According to r2SCAN+rVV10 shifted to the HSE06 gap, OsOBrCl [Imm2] has a n(0) of 3.79, an electronic part of the relative permittivity (ε_el) of 14.3, a long-wavelength birefringence of 3.394, an optical anisotropy Δn (589 nm) of 3.836, a direct absorption edge (α = 1 μm⁻¹) of 1.88 eV and a calculated offset of the absorption onset above the band gap of 0.05 eV.
According to r2SCAN shifted to the HSE06 gap, perovskite sodium antimonate [No. 62] has a n(0) of 1.91, an electronic part of the relative permittivity (ε_el) of 3.63, an index of refraction at 589 nm of 1.96, a long-wavelength birefringence of 0.002, an optical anisotropy Δn (589 nm) of 0.001 and an Abbe number of 23. Measurements on NaSbO3 (R-3) find a refractive index of 1.75 (powder, commercial grade, about 95% pure) and a size of the birefringence of 0.21 (at 589 nm, optically negative, rotary compensator).